Calculated properties

Y2Si [Cmcm] by HSE06 hybrid DFT => density of states within about 0.2 eV of the Fermi energy 0.235 states/eV per atom
Sn3Ge2 [Imm2], at 0.5 GPa by r2SCAN meta-GGA => distance from Sn to its farthest first-shell neighbor 2.790 Å, ΔV/V0 -0.951 %
ordered Ga0.5Al0.5N [P3m1] by DFT (PBEsol) => VRH shear modulus G 113.0 GPa, isotropic Young's modulus in the Voigt–Reuss–Hill (VRH) scheme 284.4 GPa, single-crystal elastic constant C11 363.3 GPa, single-crystal elastic constant C12 132.7 GPa, single-crystal elastic constant C13 97.59 GPa
ordered ZnS0.25Te0.75 [Amm2] by GLLB-SC => theoretical energy gap 1.1 eV
BePbS2 [Pmc2_1] by HSE06 hybrid DFT => formation energy from the elements -0.7 eV/atom
Ni2ZrTiO6 [R3] by DSH => theoretical energy gap 5.5 eV
Y3Zr [Pmm2] by HISS+SOC => density of states within about 0.2 eV of the Fermi energy 1.255 states/eV per atom, mean carrier speed at the Fermi energy 2.826 10⁵ m/s
IrCo4 [I4/m] by PET-OMat-S (machine-learned potential) => bulk modulus 136 GPa
Be2Zn2Se3Te [R3m] by HSE06 hybrid DFT => atomic volume 21 Å³/atom
B5N2P2As [I-4m2] by DFT (PBEsol) (remark: without LO-TO splitting) => highest-frequency Γ mode without LO–TO splitting 917 cm⁻¹
Co3CuAl2 [P4mm], +3% (001) biaxial strain by r2SCAN meta-GGA => density of states within about 0.2 eV of the Fermi energy 0.708 states/eV per atom, spin polarization near the Fermi level -52.96 %, maximum atom-resolved spin moment 1.775 Bohr magnetons, total energy per atom referenced to zero strain 5.468 meV/atom, direction-averaged in-plane stress σip (positive for tension) 3.151 GPa
YAu2Si2 [I4/mmm], +4.5% shear deformation between [110] and [001] by HSE06 hybrid DFT => density of states within about 0.2 eV of the Fermi energy 0.195 states/eV per atom, total energy per atom referenced to zero strain 8.362 meV/atom, tangential stress 3.223 GPa
InHBr [Immm] by GAM (remark: without LO-TO splitting) => highest-frequency Γ mode without LO–TO splitting 4391 cm⁻¹
γ''-NbNi3 by PET-OMat-S (machine-learned potential) => lowest zone-center optical phonon frequency (negative if imaginary) 172.7 cm⁻¹
TaNb2 [Fd-3m] by PET-OMAD-S (machine-learned potential) => bulk modulus 169 GPa
AgSn [I4_1/amd] by DFT (PBEsol) => ρλ perpendicular to the c-axis 11.38 10⁻¹⁶ Ω m², product of resistivity and electron mean free path along the c direction 9.100 10⁻¹⁶ Ω m²
Hf2ZrRuN4 [P-6m2] by PET-MAD-S 1.6 (machine-learned potential) => formation energy from the elements -1.2 eV/atom
NiCuSb2 [P-3m1], +2% (11-20) biaxial strain by r2SCAN meta-GGA (remark: without LO-TO splitting) => highest-frequency Γ mode without LO–TO splitting 205 cm⁻¹
TaMoNb4W6 [I4/mmm] by TPSS => density of states within about 0.4 eV of the Fermi energy 0.584 states/eV per atom
HfO2 (hafnium oxide) [Pca2_1] by r2SCAN meta-GGA (remark: without LO-TO splitting) => highest-frequency Γ mode without LO–TO splitting 753 cm⁻¹; vs measured: HfO2 (P21/c): highest zone-centre phonon = 773 cm⁻¹ (Raman scattering)
CaSc2ZrO6 [R3] by r2SCAN+D3(BJ) (remark: without LO-TO splitting) => highest-frequency Γ mode without LO–TO splitting 668 cm⁻¹
C2MgN2S2 [P2_1/c] by HSE06+D3(BJ) => theoretical minimum direct band gap 4.733 eV, hole effective mass (harmonic mean over directions) 2.011 m0
CaZrP2 [R-3m] by DFT (PBEsol) => bulk modulus 87 GPa
SrAuSi [P-6m2] by rSCAN => formation energy from the elements -0.7 eV/atom
AlNbO4 (aluminum niobate) [Cmmm], uniaxial strain ∥ [100]: -1.5% by r2SCAN meta-GGA => atomic volume 10 Å³/atom
BaSn2 [Fd-3m] by DFT-LDA (remark: doubtful) => density of states within about 0.2 eV of the Fermi energy 0.603 states/eV per atom
Mg2CuAl [Amm2] by PET-OMAD-S (machine-learned potential) => atomic volume 17 Å³/atom
Pd [Fm-3m] by PET-OMat-S (machine-learned potential) => atomic volume 15 Å³/atom; vs measured: volume = 14.75 Å³/atom (diffraction)
CoB (cobalt monoboride) [Pnma], (001) biaxial strain, ε∥ = +1.6%, ε⊥ = 0 by DFT-LDA => density of states within about 0.2 eV of the Fermi energy 0.244 states/eV per atom
Y4TiAl5 [P4/mmm] by PBEsol+SOC => density of states within about 0.2 eV of the Fermi energy 0.507 states/eV per atom, maximum atom-resolved spin moment 0.594 Bohr magnetons, max. abs. orbital moment on a single atom 0.005 Bohr magnetons
BaMgIn3 [I-4m2], -1% (001) biaxial strain by HSE06 hybrid DFT => theoretical energy gap 0.0 eV
LaRu [P6_3/mmc] by DFT (PBEsol) (remark: without LO-TO splitting) => highest-frequency Γ mode without LO–TO splitting 291 cm⁻¹